Simulation summary

When Sc2SbAsO6 in R3m is calculated with HSE06, the computed smallest direct gap is 5.268 eV. We ran HSE06 on ZnRuAs in P4/nmm and found that its heat of formation is -0.4 eV atom⁻¹. When Zn3Pt6CoNi2 in C2/m (constrained to the Mg3Pt6CoNi2 lattice) is calculated with PBEsol, the density of states within about 0.4 eV of the Fermi energy is 0.862 states/eV per atom, the spin polarization around the Fermi energy is -37.46 % and the maximum local spin moment is 1.966 Bohr magnetons. We ran PBEsol on ScS2 in C2/m (on the lattice of LuS2) (remark: without LO-TO splitting) and found that its highest-frequency Γ mode without LO–TO splitting is 475 cm-1. We ran PET-MAD-S 1.6 (machine-learned potential) on NiAs-type SnCu in P63/mmc (-1% biaxial strain in the (0001) plane) and found that its lowest zone-centre optic mode frequency (negative when imaginary) is 103.6 cm-1. When Rh2PtNiAl4 in R-3m is calculated with PBEsol+DMFT, the maximum PM-phase persistent d-shell moment is 0.130 Bohr magnetons, the largest equal-time local magnetic moment of any d shell is 1.100 Bohr magnetons and the mass enhancement m*/m is 1.171. When Mg2CdZnO4 in R3m is calculated with r2SCAN, the heat of formation is -2.1 eV atom⁻¹. When CaAl2C2 in P-3m1 (at p = 8 GPa) is calculated with PET-OMat-S+D3(BJ) (machine-learned potential), the cell volume per atom is 12 Å3/atom. We ran SG4 on LiRuGa2 in Fm-3m and found that its density of states within about 0.2 eV of the Fermi energy is 0.415 states/eV per atom, its average vF is 7.091 10⁵ m/s, its Drude plasma energy ħω_p averaged over directions is 6.621 eV and its direction-averaged resistivity scaling figure of merit (ρ0λ) is 8.620 10⁻¹⁶ Ω m². When Ta2TiFe3Co3Si3 in Imm2 is calculated with rVV10 (remark: doubtful: it includes the strain energy of another functional's geometry), the ΔH_mix relative to TiFeCoSi (F-43m) and TaFeCoSi (F-43m) is 2.373 meV per atom. When Sc4YAl3N8 in R3m is calculated with r2SCAN, the heat of formation is -1.8 eV atom⁻¹. We ran MS-PBEl on SrCuPF in P4/nmm and found that its computed Eg is 0.0 eV. When AlB4N5 in R3m (at p = 15 GPa) is calculated with r2SCAN-L, the computed smallest direct gap is 4.308 eV. When YScGa2N4 in P4/mmm is calculated with HSE06, the heat of formation is -0.8 eV atom⁻¹. When B2 ScZn in Pm-3m is calculated with RPA@r2SCAN, the heat of formation is -0.4 eV atom⁻¹. Measurements on ScZn (Pm-3m) find a formation enthalpy of -83 kJ/mol (298 K, high-temperature direct synthesis calorimetry). We ran PET-OMAD-S (machine-learned potential) on HfCoNiSi3 in R3m (-1% isotropic strain within the (0001) plane) and found that its cell volume per atom is 14 Å3/atom. We ran r2SCAN on NiAs-type MgSe in P63/mmc and found that its Hill-averaged shear modulus GH is 37.76 GPa, its Hill-averaged Young's modulus is 95.36 GPa, its c11 is 122.0 GPa, its c12 is 47.77 GPa and its c13 is 27.89 GPa. We ran r2SCAN+D4 on AgHI2 in I4/mcm and found that its computed Eg is 1.5 eV. When Ni3In in I4/mmm is calculated with r2SCAN+rVV10, the cell volume per atom is 12 Å3/atom. We ran PBEsol on Sr2OIBr in Ima2 (+1.5% biaxial strain in (100), no Poisson relaxation) and found that its lowest zone-centre optic mode frequency (negative when imaginary) is 31.29 cm-1, its ε∞ (isotropic average) is 3.728 and its static refractive index n(0) averaged over directions is 1.931. We ran r2SCAN on IrNi3 in Pm-3m (remark: doubtful) and found that its average vF is 2.574 10⁵ m/s. We ran HSE06 on Zn2Cd4SeTe5 in P3m1 (+3% biaxial strain in (0001), no Poisson relaxation) and found that its average distance from each atom to its closest neighbor is 2.749 Å, its shortest Cd nearest-neighbour distance is 2.779 Å and its distance from Cd to its farthest first-shell neighbor is 2.870 Å. We ran LDA on Ta2NbRu in Fm-3m and found that its density of states within about 0.2 eV of the Fermi energy is 0.602 states/eV per atom and its average vF is 5.201 10⁵ m/s. We ran PBEsol on Zr2AgAl in I4/mmm and found that its lowest zone-centre optic mode frequency (negative when imaginary) is 115.3 cm-1, its phonon-induced electrical resistivity parallel to the basal plane at 300 K is 22.29 μΩ-cm, its c-axis ρe-ph at 300 K is 45.04 μΩ-cm, its dimensionless electron–phonon coupling λel-ph is 0.627 and its average distance an electron travels between collisions at 300 K is 3.746 nm. When Sr3Ca3SnS8 in R-3m is calculated with PBEsol, the heat of formation is -1.8 eV atom⁻¹. We ran PBEsol on Li3LuBr6 in R3 and found that its lowest zone-centre optic mode frequency (negative when imaginary) is 56.76 cm-1, its ε∞ (isotropic average) is 3.692, its static refractive index n(0) averaged over directions is 1.922 and its extraordinary minus ordinary refractive index is 0.009. When AgIn2GaF6 in P-3m1 is calculated with r2SCAN+SOC, the electron band mass is 0.59 m_0. We ran PBEsol+D3(BJ)-ATM on KRbNaInF6 in F-43m and found that its computed Eg is 5.6 eV. We ran DD-r2SCANH+SOC on ordered Hg0.25Cd0.75Se in P-43m and found that its computed Eg is 1.1 eV. We ran LDA on Zn2GaAl3O8 in R-3m (remark: doubtful) and found that its hole conductivity effective mass (directional harmonic mean) is 1.322 m_0. We ran SCAN+rVV10 on ordered ZnSe0.2Te0.8 in Imm2 and found that its heat of formation is -0.5 eV atom⁻¹. We ran HSE06 on Mg2Bi2S4BrCl in Cm and found that its transverse acoustic velocity vT in polycrystalline form is 2.159 km s⁻¹ and its Debye temperature from elastic wave velocities is 248.0 K.